Computed values

1. Tl2O2ClBr (Pmm2): HSE06+D3 calculated smallest direct gap 1.935 eV
2. HfZrS4 (C2/c), freestanding sheet, 1L: HISS+SOC calculated smallest direct gap 2.407 eV
3. BiNbO4 (bismuth niobate) (I4_1/a), (001) surface plane, film 8.4 angstroms in thickness: HSE calculated smallest direct gap 4.326 eV [measured: bulk BiNbO4 (P-1): band gap 3.36 eV (powder, diffuse reflectance)]
4. BaAgInP2 (C2/m): HSE12 calculated smallest direct gap 1.026 eV, reciprocal of the direction-averaged inverse hole effective mass 0.552 mₑ
5. Sr2OTe(110) (Cmcm), film 16.2 angstroms in thickness: HSE calculated smallest direct gap 2.424 eV
6. BaCuAs (P2_13): HSEsol calculated smallest direct gap 1.723 eV
7. CsGaSe2(001) (C2/c), film 11.3 angstroms in thickness: GW (G0W0@r2SCAN) calculated smallest direct gap 4.723 eV
8. LiScPdSn (F-43m): HISS+SOC calculated smallest direct gap 1.133 eV, reciprocal of the direction-averaged inverse hole effective mass 0.253 mₑ
9. SrMgSn(010) (Pnma), film 9.7 angstroms in thickness: HSEsol calculated smallest direct gap 0.386 eV
10. BaAg2GeS4(010) (I222), film 10.3 angstroms in thickness: HSE calculated smallest direct gap 2.252 eV
11. RuPS(001) (P2_1/c), film 5.4 angstroms in thickness: HSE calculated smallest direct gap 0.711 eV
12. Sn4PtS10 (C2/m), freestanding sheet, layer count 2: HSE06+D3(BJ) (remark: doubtful: differences from other cells or methods may come from unequal k-meshes, smearings or other settings) calculated smallest direct gap 2.466 eV
13. TlCO2H(001) (Pnna), film 11.7 angstroms in thickness: HSE calculated smallest direct gap 4.288 eV
14. Y2CI2 (P-3m1), freestanding sheet, layer count 3: LDA calculated smallest direct gap 0.754 eV
15. ThCl4 (I41/a), (100) surface, 9.7 Å film: GGA-PBEsol calculated smallest direct gap 3.912 eV
16. BeAg2SnSe4 (I-4): N12-SX calculated smallest direct gap 1.366 eV